First-principles data

When CdTe (F-43m) is measured, the shear modulus is 14.2 GPa, the Young's modulus is 37 GPa (zincblende), the C11 is 53.3 GPa (zinc blende), the C12 is 37.4 GPa (single crystal, 300 K), the C44 is 19.6 GPa (zincblende, 77 K) and the Poisson's ratio is 0.4.
Task: estimate the DFT-PBE result for zinc blende cadmium telluride in F-43m.
Answer: shear modulus (Hill average) 12.25 GPa, Young's modulus (Hill average) 33.23 GPa, elastic constant C11 48.16 GPa, elastic constant C12 33.74 GPa, elastic constant C44 17.48 GPa and Poisson's ratio (Hill average) 0.356

Q: What does DFT (LDA) give for a neutral vacant antimony site (site 3 of 6) in indium aluminum antimonide (In5AlSb6) in Pm (relative to the pure elements, supercell of 24 atoms) (remark: doubtful)?
A: The formation energy is 2.32 eV.

Q: What does HSE06@PBE give for a (001)-oriented surface of sodium bismuth selenide (NaBiSe2) in Fd-3m (6.0 Å thick film)?
A: The computed band gap is 2.30 eV.

Task: estimate the DFT (LDA) result for a sheet of BN in Fmm2 (3 layers).
Answer: ionization energy 6.00 eV

Q: What does GW (G0W0 from PBE) give for AlBN2 in Pmn21?
A: The computed band gap is 5.62 eV.

Q: What does LAK give for a neutral vacant cadmium site in sodium cadmium arsenide (Na5Cd2As3) in I4/mmm (relative to the pure elements, supercell of 30 atoms) (remark: doubtful: it includes the strain energy of another functional's geometry)?
A: The formation energy is 1.97 eV.

Q: What does DFT (LDA) give for a gallium-for-carbon substitution in NaYC2O6 in C2 (site fraction 1/6)?
A: The net spin moment of the cell is 1 μB and the largest spin moment on one atom is 0.533 μB.

Task: estimate the DFT-PBEsol result for Al2NP(11-20) in R3m (5.2 Å thick film).
Answer: ionization energy 5.23 eV

Task: estimate the DFT-r2SCAN result for KO3Br(11-20) in R3m (11.8 Å thick film).
Answer: electron affinity 2.18 eV

Task: estimate the DFT (LDA) result for a film with its surfaces parallel to the (110) planes of cesium chloride (around 14 angstroms thick, outermost chlorine swapped out for iodine).
Answer: electron affinity 1.55 eV

Task: estimate the DFT-r2SCAN result for a neutral Si vacancy (site 1 of 4) in Ca3LaSi8 in P-4m2 (24-atom cell).
Answer: density of states within about 0.4 eV of the Fermi level 0.283 states/eV per atom

Task: estimate the HSE06+D3(BJ) result for a neutral vacant zinc site (site 3 of 3) in zinc orthotellurate in R3 (40 atoms per supercell).
Answer: computed widest gap near the Fermi level 2.636 eV, computed gap between filled and empty levels 0.096 eV, net spin moment of the cell 2 μB and largest spin moment on one atom 0.195 μB

Q: What does HSE03 give for the (100) surface of SrSnN2 in P4/nmm (8.0 Å film)?
A: The electron affinity is 3.30 eV.

Task: estimate the PET-OMat-S+D3(BJ) (machine-learned potential) result for Pb substituting for Sb in SbBr3 in R-3 (1 in 8).
Answer: substitution energy -0.42 eV

Q: What does DFT-PBEsol give for a film with its surfaces parallel to the (11-20) planes of calcium disilicide (around 12 angstroms thick, outermost calcium swapped out for strontium)?
A: The mean distance to the nearest neighbour is 2.601 Å, the height between the outermost atoms is 10.31 Å and the distance from a replaced site to the nearest atom of the rest of the film is 3.245 Å.

Task: estimate the SCAN result for the (100) surface of BaBiO2Br in I4mm (6.1 Å film).
Answer: electron affinity 3.10 eV